Calculated properties

V4Os3Co (P4/mmm) by DFT-PBEsol -> magnetic moment 0.2 μB per atom
K5AgAs2 (R-3m), on the lattice of Rb5AgAs2 by DFT-r2SCAN -> electron effective mass 0.19 electron masses
bcc Na by DFT-PBEsol -> elastic constant C44 6.48 GPa, Poisson's ratio (Hill average) 0.338; vs experiment: C44 4.3 GPa, Poisson's ratio 0.315
WC-type RuB, at 1.5 GPa by DFT-r2SCAN -> volume 10 Å³ per atom